Calculations on CdZn3Se2Te2 in Pm (at 1 GPa) with r²SCAN (remark: doubtful) yield a reciprocal of the direction-averaged inverse hole effective mass of 0.480 m0.
Calculations on LiFeS2O8 in C2/m with PBEsol yield a mean atomic volume of 11.5 Å³/atom.
Calculations on TaMo in R-3m with LDA yield a calculated band gap of 0.00 eV.
With r²SCAN+D3(BJ), we obtain for InAl3As4 in P2/m (at 2.5 GPa) a DOS within ~0.2 eV of EF of 0.210 states/eV per atom.
Calculations on NaEuCd2 in P4/mmm with PBEsol (remark: doubtful) yield a mean carrier speed at the Fermi energy of 3.520 10⁵ m/s.
Calculations on InGa2AlAs4 in P-4m2 (-3.6% [100] uniaxial strain) with PBEsol yield a mean atomic volume of 23.6 Å³/atom.
With PBEsol, we obtain for ScTaN2 in P6_3/mmc a mean atomic volume of 10.6 Å³/atom.
With PBE, we obtain for AgCuAu2 in P4/mmm a mean atomic volume of 16.4 Å³/atom.
With PBE, we obtain for WTi2ReS8 in P-6m2 (+0.8% biaxial strain in the (0001) plane) a total magnetic moment per atom of 0.03 μB per atom.
With PBEsol, we obtain for a two-dimensional crystal of W3S4Se2 a lattice constant a of 3.188 Å, a lattice constant b of 16.55 Å, an average distance from each atom to its closest neighbor of 2.425 Å and a thickness t measured between outermost atomic centres of 3.304 Å.
With PBEsol, we obtain for TaNb2TiN4 in R3m a DOS within ~0.2 eV of EF of 0.451 states/eV per atom.
With LDA, we obtain for AlInAs2 in P3m1 a DOS within ~0.4 eV of EF of 0.226 states/eV per atom.
Calculations on MnCl2 in C2/m with LDA (remark: doubtful) yield a reciprocal of the direction-averaged inverse hole effective mass of 1.926 m0.
With PBE+U, we obtain for CaMg2Fe2O5 in Cm a mean atomic volume of 10.9 Å³/atom.
Calculations on PbHfS3 in Pnma (-1.5% [010] uniaxial strain, lateral dimensions fixed) with SevenNet-l3i5 (machine-learned potential) yield an E_strain of 1.471 meV atom⁻¹ and a uniaxial stress (tension positive) of -1.285 GPa.
With SevenNet-0 (machine-learned potential), we obtain for Ba6PtSnO2 in P4/mmm a min. optical phonon freq. at Γ (imag. as negative) of -36.42 cm-1.
With PBE, we obtain for MoN in P6_3/mmc (-4.5% [0001] uniaxial strain) a DOS within ~0.2 eV of EF of 0.399 states/eV per atom, an E_strain of 43.56 meV atom⁻¹ and a uniaxial stress (tension positive) of -30.43 GPa.
When unstrained WO3 (P21/c) is measured, the volume is 13.22 Å³/atom (diffraction). Calculations on WO3 in P-42_1m (+1.2% (001) biaxial strain) with PBE yield a mean atomic volume of 14.4 Å³/atom.
Experiment gives CuBi (phase not stated) a band gap of 0 eV (a metal, no gap). Calculations on CuBi in R-3m with PBE yield a calculated band gap of 0.00 eV.
Calculations on Cu2CaSnSe4 in I-42m with MACE-MPA-0 (machine-learned potential) yield a min. optical phonon freq. at Γ (imag. as negative) of 40.66 cm-1.
With LDA, we obtain for MgScGaO4 in R3m (+1.6% (0001) biaxial strain) an effective mass of electrons of 0.41 m0.
Calculations on Ba3ZrTi2O9 in P4/mmm (+4.5% shear strain between [100] and [001]) with r²SCAN yield a calculated band gap of 2.13 eV.
With HSE06@PBE, we obtain for a two-dimensional crystal of NbWReS6 (uniaxial ΔL/L0 = -1% along the in-plane direction orthogonal to a shortest lattice vector) a calculated direct band gap of 1.899 eV.
Calculations on Ge4SSeTe2 in Cm with rev-vdW-DF2 yield an E_form of -0.17 eV per atom.
Calculations on Cu2Al3 in P-3m1 (-0.8% (0001) biaxial strain) with r²SCAN yield a DOS within ~0.2 eV of EF of 0.202 states/eV per atom, an E_strain of 1.705 meV atom⁻¹ and a half-trace of the in-plane stress tensor (compression negative) of -2.408 GPa.
Measurements on Zn3P2 (P42/nmc) find a formation enthalpy of -159.1 kJ/mol (298 K). Calculations on Zn3P2 in Pn-3m with PBE+D3 yield an E_form of 0.00 eV per atom.
With LDA, we obtain for Ni2OSBr2 in Pmm2 a total magnetic moment per atom of 0.05 μB per atom.
With SevenNet-l3i5 (machine-learned potential), we obtain for CoZrNi2Si4 in Pm (remark: doubtful: it relaxed to a cell whose proportions differ from the given one's by over 8%) a min. optical phonon freq. at Γ (imag. as negative) of 108.5 cm-1.
Calculations on B2NP in R3m with HSE06@PBE yield a calculated band gap of 1.15 eV.
Experiment gives CuAsSe2 (R3m) a = 4.05, c = 19.72 Å (film, electron diffraction). Calculations on CuAsSe2 in R3m with PBE yield a volumetric mass density of 5.026 g cm⁻³, an average distance from each atom to its closest neighbor of 2.423 Å, a lattice constant a of 4.390 Å, a unit cell dimension c of 17.60 Å and an As-site bond length averaged over the 4 nearest neighbours of 2.545 Å.
Calculations on HgZn2O3 in Cm with SevenNet-l3i5 (machine-learned potential) yield a B0 of 109 GPa.
Calculations on VTaCSi in R3m with LAK yield a DOS within ~0.2 eV of EF of 0.869 states/eV per atom and a mean carrier speed at the Fermi energy of 3.602 10⁵ m/s.